First-principles data

crystal; space group; system; theory; remark; result; experimental value
Co4Al20C; P-42m, no. 111; nonmagnetic calculation; r²SCAN; -; "density 3.45 g/cm^3; E_coh 4.07 eV per atom; density of states at the Fermi energy 0.244 per eV per atom"; -
Ta4N5 (001) surface; I4/m, no. 87; -; RPBE; -; E_ads(H) from RPBE -0.112 eV; -
Cr3Si-type Zr3Hg; -; -; r2SCAN+rVV10; -; calculated band gap Eg 0.0 eV; -
Ba7YbCu16O16; I-42m, no. 121; -; r2SCANh; -; net magnetization 0.0 μB per atom; -
BiSc2O2 (103) surface; I4/mmm, no. 139; -; r²SCAN; -; work function Φ 3.8 eV; -
PdSiS3 (001) surface; C2/m, no. 12; -; r2SCAN+rVV10; -; IP 6.2 eV; -
Mn3GaVSe8; R3m, no. 160; -; r²SCAN; -; ΔHf -0.8 eV per atom; -
Sr2GeO4; Pna21, no. 33; Al interstitial (Al_i); the study of a defect (r2SCAN, against HSE06's band edges); -; "formation energy of the defect with the Fermi level at mid-gap, under growth conditions that favour it 2.39 eV; interstitial formation energy at mid-gap (elemental reference) -0.86 eV"; -
Cd3ZnTe4; I-42m, no. 121; -; G0W0@r2SCAN (with r2SCAN's spin-orbit coupling added); -; "calculated direct QP gap (G₀W₀+SOC) 1.75 eV; calculated difference between the direct and fundamental band gaps (G0W0+SOC) 0.00 eV"; -
Ag2CuPS4; I-4, no. 82; -; r²SCAN; -; mean atomic volume 20 Å³ per atom; -
Sn24Ge7VTe32; R3m, no. 160; -; r2SCAN+rVV10; -; "density 6.27 g/cm^3; formation energy with respect to competing phases 34 meV atom⁻¹; E_coh 3.29 eV per atom; density of states at the Fermi energy 0.00 per eV per atom"; -
Nb3N; Pnma; dilute Se solute; r²SCAN; -; "ΔH_sol(Se on N site) 1.34 eV; enthalpy of solution of Se substituting for N at the solubility limit 3.20 eV; relaxation volume of Se on the N site 15.2 Å^3"; -
In3AlAs4; P-43m, no. 215; Cr on the In site (CrIn); the study of a defect (r2SCAN+rVV10, along one configuration coordinate); -; "FWHM of the defect emission band at 300 K 0.25 eV; Huang–Rhys parameter S of the defect center 8.8"; -
ScHf2Sb; Cmcm, no. 63; -; GGA-PBEsol; -; net magnetization 0.0 μB per atom; -
Pd16S7; I-43m; (111) surface; r²SCAN; -; r²SCAN adsorption energy E_ads of molecularly adsorbed H2O -0.98 eV; -
TiPt7 (111) surface; Fm-3m, no. 225; -; r²SCAN; -; surface energy per unit area 1.7 J m⁻²; -
SrMgGe; Pnma; -; r²SCAN; -; ΔHf -0.6 eV per atom; -
tetragonal BaMoO4; -; -; r2SCAN+rVV10; -; "elongation ratio of the Wulff shape 1; flatness of the equilibrium crystal habit 1.16; area fraction of the dominant facet family in the Wulff shape 46 %; weighted surface energy of the Wulff shape 0.64 J m⁻²; E_form (5 nm NP) -2.717 eV per atom; equilibrium morphology sphericity 0.934"; -
SmGaTe2; R-3m; -; r²SCAN; -; "modulus of elasticity in shear 24 GPa; Young's modulus 57 GPa"; -
Y3ZnC3 (210) surface; Pmma, no. 51; -; r2SCAN+D4; -; work function Φ 2.8 eV; -
PbHf2O5; Cmmm, no. 65; -; r²SCAN; -; ΔHf -3.1 eV per atom; -
Mg2Ni4Ga3; Cmce, no. 64; -; r²SCAN; -; net magnetization 0.0 μB per atom; -
Ti5Al2C3 MAX phase; -; isolated Co solute atom; r²SCAN; -; "E_sol(Co) 1.10 eV; ΔH_sol(Co) at saturation 1.79 eV; misfit volume of Co -3.0 Å^3"; -
NdCoAl4; Pmma; -; r²SCAN; -; ΔHf -0.5 eV per atom; -
chalcopyrite MgSiAs2; I-42d, no. 122; -; HSE06+D3; -; "calculated minimum vertical gap between the valence and conduction bands 1.68 eV; calculated electronic band gap Eg with SOC included 1.64 eV; density 3.74 g/cm^3; formation energy with respect to competing phases -5 meV atom⁻¹"; band gap = 1.83 eV, optical gap = 1.83 eV (at an unstated temperature)
ZnBeTe2; P-4m2, no. 115; -; DD-r2SCANH with spin-orbit coupling; -; calculated band gap Eg 2.5 eV; -
LaGe; Pnma, no. 62; -; r²SCAN; the magnetic order is undecided; "maximum atomic magnetic moment μ_max 0.10 μB; Js 0.07 T; absolute spin polarisation at the Fermi level 25 %; magnetic energy difference ΔE = E_other − EFM (lowest-energy other order) 2 meV per magnetic atom"; -
CrTiN2 (10-14) surface; R-3m, no. 166; -; r2SCAN+rVV10; -; surface energy per unit area 1.8 J m⁻²; -
Ga3AlP4; I-42m; Pd on Ga's site; r2SCAN, against HSE06's band edges; -; "position of the defect's donor level below E_CBM 1.77 eV; acceptor ionization energy ΔEA from the valence band edge 0.88 eV; depth of the defect's deepest level from the nearer band edge 0.88 eV"; -
Hg4Te3Se; I-42m; -; HSE; -; calculated band gap Eg 0.0 eV; -
B20 CoSi (210) surface; -; nonmagnetic calculation; DFT-LDA; -; work function Φ 5.0 eV; CoSi (P213): work function = 4.87 eV (polycrystal)
Be8Cd8Sn16SbP31 (010) surface; P1, no. 1; -; r²SCAN; may be polar; surface energy per unit area 0.9 J m⁻²; -